Computed values

| Formula | Space group | Case | Theory | Remark | Result | lab value |
|---|---|---|---|---|---|---|
| AgPd6Pt | P4/mmm | point defect Cu_{Pt}, 1 in 4 | PBEsol | - | lattice constant a 3.890 Å; lattice constant c 7.790 Å; mean distance from the doped site to its 12 nearest neighbours 2.715 Å; change in volume per atom -0.614 % | - |
| PbTe3 | P4/nmm | point defect Bi_{Pb}, 1 in 8 | r2SCAN | - | lattice constant a 4.464 Å; lattice constant c 13.61 Å; mean distance from the doped site to its 6 nearest neighbours 3.154 Å; change in volume per atom 0.549 % | - |
| InZn3ScO6 | R3m | point defect Cd_{In}, 1 in 4 | r2SCAN | - | lattice constant a 3.360 Å; lattice constant c 41.97 Å; mean distance from the doped site to its 6 nearest neighbours 2.277 Å; change in volume per atom 0.374 % | - |
| ZnTa4C2P | P-6m2 | point defect B_{C}, 1 in 8 | r2SCAN | - | lattice constant a 3.221 Å; lattice constant c 12.45 Å; mean distance from the doped site to its 6 nearest neighbours 2.224 Å; change in volume per atom 0.516 % | - |
| BaAg2SnSe3Te | P1 | Cd substituting for Ag (site 1 of 2), 1 in 8 | PBEsol | - | lattice constant a 6.648 Å; lattice constant b 6.592 Å; lattice constant c 6.765 Å; mean distance from the doped site to its 5 nearest neighbours 2.879 Å; change in volume per atom 0.345 % | - |
| BiAuCa2 | Fm-3m | - | r2SCAN | - | lattice constant a 7.583 Å; density 7.404 g/cm³; mean distance to the nearest neighbour 3.284 Å; shortest distance between two atoms 3.284 Å | - |
| rutile GeO2 | P42/mnm | Bi substituting for Ge, 1 in 8 | r2SCAN | - | lattice constant a 4.520 Å; lattice constant c 2.960 Å; mean distance from the doped site to its 6 nearest neighbours 2.131 Å; change in volume per atom 7.850 % | - |
| Sc10Sb3As3 | P-62m | - | r2SCAN | - | lattice constant a 8.198 Å; lattice constant c 5.814 Å | - |
| Co5CrAs | P4/mmm | point defect Ni_{Co} (12-fold site), 1 in 20 | r2SCAN | doubtful | lattice constant a 3.632 Å; lattice constant c 6.186 Å; mean distance from the doped site to its 12 nearest neighbours 2.492 Å; change in volume per atom -0.212 % | - |
| Cu5Pd5Y2 | Pmmm | point defect Cd_{Pd} (next to 4 Cu, 5 Pd and 3 Y), 1 in 10 | r2SCAN | - | lattice constant a 4.327 Å; lattice constant b 5.027 Å; lattice constant c 8.991 Å; mean distance from the doped site to its 12 nearest neighbours 2.834 Å; change in volume per atom 1.582 % | - |
| Sr2PdNi3Ge4 | C222 | - | PBEsol | - | lattice constant a 5.946 Å; lattice constant b 5.949 Å; lattice constant c 9.833 Å | - |
| IGZO | R3m | point defect Ge_{Zn}, 1 in 4 | r2SCAN | - | lattice constant a 3.320 Å; lattice constant c 26.26 Å; mean distance from the doped site to its 4 nearest neighbours 2.139 Å; change in volume per atom 2.532 % | - |
| Rh3W | P63/mmc | - | r2SCAN | - | lattice constant a 5.465 Å; lattice constant c 4.342 Å; density 14.57 g/cm³; mean distance to the nearest neighbour 2.682 Å; shortest distance between two atoms 2.682 Å | a = 5.453, c = 4.35 Å (diffraction) |
| Sn3S2Se4 | P-3m1 | point defect As_{S}, 1 in 8 | r2SCAN+D3(BJ) | - | lattice constant a 3.796 Å; lattice constant c 18.15 Å; mean distance from the doped site to its 3 nearest neighbours 2.680 Å; change in volume per atom -0.455 % | - |
| vacancy-ordered double perovskite rubidium hexachloroplatinate(IV) | Fm-3m | - | r2SCAN | - | lattice constant a 9.986 Å | a = 9.9 Å (K2PtCl6 type (J1_1)) |
| ZnHg3Te4 | R3m | vanadium-for-Zn substitution, 1 in 4 | r2SCAN | - | lattice constant a 4.582 Å; lattice constant c 44.72 Å; mean distance from the doped site to its 4 nearest neighbours 2.738 Å; change in volume per atom 0.413 % | - |
| K4Na2AsBi | P-6m2 | point defect Se_{As}, 1 in 4 | r2SCAN | - | lattice constant a 5.553 Å; lattice constant c 10.89 Å; mean distance from the doped site to its 11 nearest neighbours 3.567 Å; change in volume per atom 1.409 % | - |
| SnNi6Y12 | Im-3 | point defect Pd_{Ni}, 1 in 12 | r2SCAN | - | lattice constant a 9.751 Å; mean distance from the doped site to its 7 nearest neighbours 2.835 Å; change in volume per atom 0.660 % | - |
| Ag2SnTe3 | Fdd2 | Cl substituting for Te (site 1 of 3), 1 in 12 | r2SCAN | - | lattice constant a 9.126 Å; lattice constant b 27.47 Å; lattice constant c 12.83 Å; mean distance from the doped site to its 4 nearest neighbours 3.144 Å; change in volume per atom -0.494 % | - |
| SnCu4Au | F-43m | point defect In_{Sn}, 1 in 4 | r2SCAN | - | lattice constant a 6.969 Å; mean distance from the doped site to its 16 nearest neighbours 2.910 Å; change in volume per atom -0.220 % | - |
| In5Ga2As7 | P1 | Te substituting for As (site 7 of 7), 1 in 14 | r2SCAN | - | lattice constant a 4.289 Å; lattice constant b 7.370 Å; lattice constant c 12.80 Å; mean distance from the doped site to its 4 nearest neighbours 2.832 Å; change in volume per atom 3.050 % | - |
| L10 IrV | - | - | PBEsol | - | lattice constant a 2.718 Å; lattice constant c 3.641 Å | a = 2.74, c = 3.68 Å (tetragonally distorted CsCl type) |
| In8As7Sb | R3 | - | r2SCAN | - | lattice constant a 10.67 Å; lattice constant c 13.03 Å | - |
| Ni5Co | P2/m | - | r2SCAN | - | lattice constant a 3.488 Å; lattice constant b 3.475 Å; lattice constant c 5.507 Å; density 9.240 g/cm³; mean distance to the nearest neighbour 2.451 Å; mean distance from Co to its 12 nearest neighbours 2.458 Å | - |
| Ag2Co3 | P3m1 | point defect Ni_{Co} (site 5 of 6), 5.56% Ni | r2SCAN | - | lattice constant a 2.680 Å; lattice constant c 21.76 Å; mean distance from the doped site to its 12 nearest neighbours 2.628 Å; change in volume per atom 0.045 % | - |
| AlGa3NP3 | P3m1 | point defect Zn_{Ga} (next to 1 N), 1 in 12 | r2SCAN | - | lattice constant a 3.683 Å; lattice constant c 12.23 Å; mean distance from the doped site to its nearest neighbour 1.988 Å; change in volume per atom -0.491 % | - |
| FeB4O7 | Cmcm | Ge substituting for B (site 2 of 2), 1 in 16 | r2SCAN | - | lattice constant a 11.04 Å; lattice constant b 6.611 Å; lattice constant c 5.240 Å; mean distance from the doped site to its 4 nearest neighbours 1.721 Å; change in volume per atom 3.813 % | - |
| Pt2Sn2TiSe10 | C2/m | - | r2SCAN+D3(BJ) | - | lattice constant a 32.31 Å; lattice constant b 3.733 Å; lattice constant c 5.923 Å; density 6.811 g/cm³; mean distance to the nearest neighbour 2.557 Å; β of the conventional cell 90.10 ° | - |
| Zr2Pt3S5Se5 | P3m1 | I substituting for Se (site 5 of 5), 1 in 15 | r2SCAN+D3(BJ) | - | lattice constant a 3.669 Å; lattice constant c 28.20 Å; mean distance from the doped site to its 3 nearest neighbours 2.977 Å; change in volume per atom 1.076 % | - |
| Sn2AlNb5 | C2/c | point defect Ta_{Nb} (15-fold site), 1 in 20 | r2SCAN | doubtful: the cells may differ in a second way, such as a distortion that only some of them made, so their differences needn't come from the stated change | lattice constant a 11.89 Å; lattice constant b 10.68 Å; lattice constant c 5.185 Å | - |
| Pt5Co4Fe | Pmmm | - | PBEsol | - | lattice constant a 2.660 Å; lattice constant b 3.672 Å; lattice constant c 13.32 Å; density 16.17 g/cm³; mean distance to the nearest neighbour 2.624 Å; mean distance from Pt to its 12 nearest neighbours 2.640 Å | - |
| Al3GaP3Sb | R3m | point defect As_{P}, 16.7% As | HSE06 | - | lattice constant a 8.021 Å; lattice constant c 9.814 Å; mean distance from the doped site to its 4 nearest neighbours 2.463 Å; change in volume per atom 1.412 % | - |